Simulation summary

B2 CoGa (#221), +3% biaxial strain parallel to (111) by PBEsol (remark: without LO-TO splitting) => ω_max(Γ) 261 1/cm
Fe2Si (P-3m1), +1% biaxial strain in the (0001) plane by r2SCAN (remark: doubtful; without LO-TO splitting) => ω_max(Γ) 369 1/cm
B2 RuAl (Pm-3m), +3% shear strain between [001] and [110] by PET-MAD-S 1.6 (machine-learned potential) (remark: without LO-TO splitting) => ω_max(Γ) 343 1/cm
half-Heusler YPdSb by PBEsol (remark: without LO-TO splitting) => ω_max(Γ) 179 1/cm
YAl₃N₄ (#25) by PBEsol (remark: without LO-TO splitting) => ω_max(Γ) 751 1/cm
rock-salt zirconium nitride by AM05 (remark: without LO-TO splitting) => ω_max(Γ) 500 1/cm
Al₄NAsSb₂ (#160) by PET-OMAD-S (machine-learned potential) (remark: without LO-TO splitting) => ω_max(Γ) 690 1/cm
SnZn₃Te₄ (#215) by PET-OMat-S (machine-learned potential) (remark: without LO-TO splitting) => ω_max(Γ) 153 1/cm
YOs2P2 (I4/mmm) by r2SCAN (remark: without LO-TO splitting) => ω_max(Γ) 448 1/cm
ordered Ge₀.₆₂₅Si₀.₃₇₅ (#8), under biaxial strain of +2% in the (010) plane, other dimensions fixed by GFN1-xTB (tight binding) (remark: without LO-TO splitting) => ω_max(Γ) 307 1/cm
TiRh₅ (#65) by r2SCAN (remark: without LO-TO splitting) => ω_max(Γ) 257 1/cm
Rh3NiGa2 (P-3m1), +0.75% shear strain between [0001] and [11-20] by PBEsol (remark: without LO-TO splitting) => ω_max(Γ) 247 1/cm
2H-tin disulfide, sheared by +2.25% between the [0001] and [11-20] axes by rev-vdW-DF2 (remark: without LO-TO splitting) => ω_max(Γ) 328 1/cm [measured: unstrained SnS2 (P-3m1): highest zone-centre phonon 339 cm⁻¹ (single crystal, room-temperature far-infrared reflectivity)]
YNiGa (#187) by MACE-MPA-0 (machine-learned potential) (remark: without LO-TO splitting) => ω_max(Γ) 194 1/cm
InB₃P₄ (#160), at p = 10 GPa by PBEsol (remark: without LO-TO splitting) => ω_max(Γ) 862 1/cm
yttrium dialuminide (#191), +1% biaxial strain parallel to (0001) by r2SCAN (remark: without LO-TO splitting) => ω_max(Γ) 357 1/cm